formula, symmetry, theory, bulk elastic modulus [GPa], lab value
Tl₃TaSe₂S₂, "Fmm2, No. 42", DFT-r2SCAN, 23, -
Pd₅Zn₂P, "Pbam, No. 55", DFT-r2SCAN, 152, -
IrBiSb, "P2₁/c, No. 14", DFT-r2SCAN, 115, -
PdTe, "R3̄m, No. 166", r²SCAN+rVV10, 63, -
arsenopyrite (FeAsS), -, r²SCAN+rVV10, 157, "bulk modulus = 123 GPa (powder, synchrotron X-ray diffraction in a diamond anvil cell to 28.2 GPa)"
ZnMnGeO₄, "P4₃22, No. 95", r²SCAN+U+rVV10, 178, -
Sc₂MnNi₃, "R3̄m, No. 166", DFT-r2SCAN, 126, -
Ba3AlAs3, Cmce, r²SCAN+rVV10, 42, -
Ni2SnSe3, P-3m1, DFT (LDA), 76, -
Ti5Sb3, Pnma, DFT-PBEsol, 121, -
Sb4Te3Se3, Cm, r²SCAN+rVV10, 32, -
Ti₃O, "P3̄1c, No. 163", DFT-r2SCAN, 166, -
K₂GeTe₅, "I4/mcm, No. 140", r²SCAN+rVV10, 21, -
BaCuSe₂, "P4/nmm, No. 129", r²SCAN+rVV10, 53, -
Sr₃Pd₂Zn₂P₄, "P3̄m1, No. 164", DFT-r2SCAN, 77, -
Zn₁₆Hf₇NbO₃₂, "C2/m, No. 12", DFT-r2SCAN, 106, -
spinel CuInSnS₄, "Imma, No. 74", DFT-r2SCAN, 78, -
Ag₈In₃, "C2/m, No. 12", DFT-r2SCAN, 90, -
NbAl₂, "P6₃/mmc, No. 194", DFT-r2SCAN, 151, -
Sc₅Ga₂Sb, "Cmcm, No. 63", r²SCAN+rVV10, 80, -
Sr3Rh2Sn7, Cmmm, DFT-r2SCAN, 61, -
Ag₃Sn, "Pmmn, No. 59", DFT (LDA), 115, -
HgCd₃S₄, "I4̄2m, No. 121", r²SCAN+rVV10, 63, -
MgMnGe, P4/nmm, DFT-r2SCAN, 67, -